{"formula": "MgCu3O4", "sg": "P-43m, No. 215", "xc": "DFT-PBE", "formation energy from the elements [eV atom⁻¹]": -0.92}
{"formula": "Gd6WO12", "sg": "R-3, No. 148", "measured": "Gd6WO12 (phase not stated): formation enthalpy = -6410.3 kJ/mol (298 K)", "xc": "PBE+U", "formation energy from the elements [eV atom⁻¹]": -3.61}
{"formula": "Mg2CdZnO4", "sg": "P4/mmm", "xc": "SevenNet-l3i5 (machine-learned potential)", "formation energy from the elements [eV atom⁻¹]": -1.82}
{"formula": "CaCdO2", "sg": "P4/mmm, No. 123", "case": "+3.6% biaxial strain in the (001) plane", "measured": "unstrained Cd0.5Ca0.5O (alloy, Fm-3m): optical gap = 2.83 eV", "xc": "HSE06@PBE", "calculated energy band gap [eV]": 1.41}